Computed values

Compound	Space group	System	Theory	Result	observed
MoNb$_3$C$_2$N$_2$	P4/mmm	-	rev-vdW-DF2	calculated bandgap 0.00 eV	-
InGaAt6	C2	-	optB88-vdW	volume 43.3 Å3/atom	-
OsPdBi	F$\bar{4}$3m	-	PBEsol+SOC	density of states N(E) averaged over approximately E$_F$ ± 0.2 eV 0.624 states/eV per atom; mean Fermi velocity ⟨v$_F$⟩ 4.863 10⁵ m/s; G$_{VRH}$ 24.57 GPa; polycrystalline Young's modulus (Hill) 69.86 GPa; C$_{11}$ 169.0 GPa; C$_{12}$ 138.8 GPa	-
NbV$_2$Mo	F$\bar{4}$3m	-	PBEsol	B$_0$ 209 GPa	-
Au2Al2SeS3	Pm	-	r²SCAN+rVV10+SOC	E$_{form}$ -0.77 eV atom⁻¹	-
defect chalcopyrite CdIn$_2$Te$_4$	-	at 1 GPa	PET-MAD-S 1.6 (machine-learned potential)	average lattice thermal conductivity at room temperature 2.880 W/m·K; lattice thermal conductivity perpendicular to the c axis at room temperature 2.763 W/m·K; c-axis κ$_{lat}$ at room temperature 3.114 W/m·K; directionally averaged lattice thermal conductivity at room temperature without isotope scattering 2.916 W/m·K	CdIn2Te4 (I-4) at ambient pressure: thermal conductivity 1.2 W/(m K) (300 K)
Zn$_4$S$_2$SeTe	Pm	-	PBEsol	volume 22.0 Å3/atom	-
chalcopyrite MgSiP$_2$	-	-2.25% uniaxial strain along [001], other dimensions held	optB86b-vdW	calculated bandgap 1.20 eV	unstrained MgSiP2 (chalcopyrite, I-42d): band gap 2.34 eV (UV-vis-NIR transmittance)
Hg4SiGe3Te4	P3m1	-2.25% biaxial strain in the (0001) plane	LDA (VWN)	density of states N(E) averaged over approximately E$_F$ ± 0.4 eV 0.257 states/eV per atom	-
W$_2$P	I4/mcm	on the lattice of W2B	PBEsol	mean distance to the closest neighbouring atom 2.384 Å; average of the 10 shortest interatomic distances from the P site 2.386 Å	-
La$_2$In$_3$AgS$_8$	Imm2	-	r²SCAN	average distance d$_{avg}$ from In to the 4 nearest atoms 2.607 Å	-
CaNi$_3$ZnAl	P2/m	-1% uniaxial strain along [100]	r²SCAN	unit-cell edge length a 4.907 Å; b-axis length 3.965 Å; unit-cell edge length c 5.106 Å; density 5.816 g cm⁻³; mean distance to the closest neighbouring atom 2.522 Å; distance from zinc to the closest atom in its first coordination shell 2.541 Å	-
AgCuMgSnTe$_4$	I$\bar{4}$	+2% uniaxial strain along [001], other dimensions held	B3PW91	calculated lowest direct band-gap energy E$_{dir}$ 1.060 eV	-
In$_2$GaAlP$_4$	P3m1	at 2 GPa	optB88-vdW	calculated lowest direct band-gap energy E$_{dir}$ 0.655 eV	-
Hf$_2$SnGeO$_8$	Cmm2	-	HSE06+BSE	BSE refractive index at 589 nm 2.060	-
CuAgBa2Te2F2	P-4m2, no. 115	at 4 GPa	SevenNet-l3i5 (machine-learned potential)	volume 22.7 Å3/atom	-